DFT results

According to PET-OMat-S (machine-learned potential), Zn2Cd2SSeTe2 (Pmm2) has a heat of formation of -0.5 eV per atom. At the PBE level, Zn2SeTe (P3m1) shows a cell volume per atom of 27 A^3/atom. At the LDA level, SnBiBr (P3m1) (remark: without LO-TO splitting) shows a highest-frequency Γ mode without LO–TO splitting of 138 cm-1. According to r2SCAN, NiSi3P4 (I-42m) (external pressure of 4 GPa) (remark: without LO-TO splitting) has a highest-frequency Γ mode without LO–TO splitting of 527 cm-1. According to HSE06@PBE, InGa5P5As (P3m1) (+2% [0001] uniaxial strain) has a calculated Eg^dir of 1.302 eV. At the PBE level, cubic BaSnO3 (Pm-3m) (remark: doubtful) shows a mean electronic dielectric constant ε∞ of 5.808. In the lab, BaSnO3 (Pm-3m) shows an electronic permittivity of 3.3 (single crystal, 298 K, flux-grown). According to MACE-MPA-0 (machine-learned potential), CoPd2Ni3 (C2) has a G_VRH of 65.61 GPa, a Young's modulus (Voigt–Reuss–Hill average) of 175.9 GPa, a ν_VRH of 0.340, a longitudinal acoustic velocity (polycrystalline average) of 5.255 km s⁻¹, a vt (polycrystal) of 2.585 km s⁻¹ and a Debye characteristic temperature from elastic data of 371.1 K. At the PBE level, epsilon-FeSi-type nickel monosilicide (+3% [110] uniaxial strain) shows a cell volume per atom of 12 A^3/atom. In the lab, unstrained NiSi (Pnma) shows a volume of 12.09 Å³/atom (diffraction).